TlGaSe$_3$ (P2$_1$/c); HSE06; computed minimum direct band gap: 2.48 eV
Ta$_4$Ni$_3$ (P6/mmm); r2SCAN; rms Fermi velocity: 3.53 10⁵ m/s; ω$_p$ (E ∥ a): 3.65 eV; ω$_p$,b: 3.65 eV; plasma frequency ω$_p$ along c: 5.78 eV
CaTiF$_5$ (C2/c); r2SCAN+U; E$_{form}$: -3.93 eV per atom
LiInS$_2$ (Pna2$_1$); r2SCAN+rVV10; computed electronic band gap: 2.75 eV [measured: band gap = 3.57 eV (298 K)]
BaY2O4 (Pnma); Boltzmann equation in r2SCAN; wave-like tunneling fraction of the lattice thermal conductivity at 300 K from the Boltzmann transport equation with r2SCAN: 7.00 %; anisotropy factor κ$_{lat}$(max)/κ$_{lat}$(min) at T = 300 K from the BTE with the r2SCAN meta-GGA: 2.55; minimum principal component of κ$_{ph}$(300 K) from the BTE at the r²SCAN level: 3.38 W/(m K); mean ratio of phonon line width to phonon frequency at 300 K (DFT-BTE, r2SCAN): 2.10 %; lattice thermal conductivity (κ$_{xx}$ + κ$_{yy}$ + κ$_{zz}$)/3 at 300 K in r2SCAN: 5.32 W/(m K) [measured: thermal conductivity = 3.9 W/(m K) (polycrystal, 88% dense, 298 K, laser flash with Neumann-Kopp heat capacity)]
BiSbTe$_2$S (R3m); r2SCAN+rVV10; κ$_L$ along a at 300 K (BTE, r2SCAN): 1.95 W/(m K); κ$_{lat}$,b (300 K, BTE, r2SCAN): 1.95 W/(m K); c-axis lattice thermal conductivity at 300 K from the Boltzmann transport equation with r2SCAN: 0.52 W/(m K); MFP below which phonons contribute 50% of κ$_{lat}$ at 300 K (r²SCAN, BTE): 22.4 nm; Tr(κ$_L$)/3 of the isotopically pure material at 300 K (BTE, r2SCAN functional): 1.48 W/(m K); 4ph scattering rate Γ$_{4ph}$ normalised by the total rate for heat-carrying modes at 300 K (BTE with r2SCAN force constants): 10.9 %
BiFeO$_4$ (I4$_1$md), temperature: 300, mass of: Bi, mass: 55.8; Boltzmann equation in r2SCAN+U, with Bi's mass set to 55.8 (remark: without scattering by spins); κ$_{ph}$ along b (300 K, Peierls–Boltzmann equation, r²SCAN+U, mass substitution on one element): 12.29 W/(m K); κ$_L$ along c at 300 K (r2SCAN+U BTE, modified mass for one element): 16.41 W/(m K)
Pr3RuGe2 (Pnma); r2SCAN+rVV10; crystal density: 7.30 g/cm3; energy above the lowest-energy combination of other phases: 28 meV/atom; DOS(E$_F$): 0.70 per eV per atom
PbSe$_3$ (P2$_1$/m); HSE06; computed electronic band gap: 0.48 eV
TlBS$_2$ (R-3m); r2SCAN; shear modulus of elasticity: 12 GPa; tensile modulus: 30 GPa
Pt$_2$Cu$_5$ (C2/m); r2SCAN; E$_{form}$: -0.13 eV per atom
Ca$_2$NdTaO$_6$ (P2$_1$); DD-RSH-CAM (remark: 4f levels left out); computed electronic band gap: 7.49 eV
famatinite-type InGa$_3$P$_4$ (I-42m); r2SCAN; V/N: 21.5 Å³/atom
Sr$_5$NbN$_5$ (Pbcm), start: r²SCAN; GW (G₀W₀@r2SCAN); computed electronic band gap: 2.18 eV
YZnGe (P6$_3$/mmc); r2SCAN, intrinsic part, bands filled at 300 K (remark: two meshes differ by 32); σ$_{SH}$ (r2SCAN, spin ∥ spin current): 8 ħ/e S/cm
Li$_2$SnTeO$_6$ (Pnn2); r2SCAN; CB to CB+1 separation ΔE at the CBM k-point: 1.76 eV; minimum energy spacing between the highest and second-highest valence bands near the band edge: 0.10 eV; hole effective mass in the lightest direction: 1.33 m₀; highest hole effective mass in any crystal direction: 8.97 m₀; depth of the highest opposite-spin valence state below the valence band maximum: 0.00 eV; energy separation between the highest and second-highest valence bands at the VBM k-point: 0.23 eV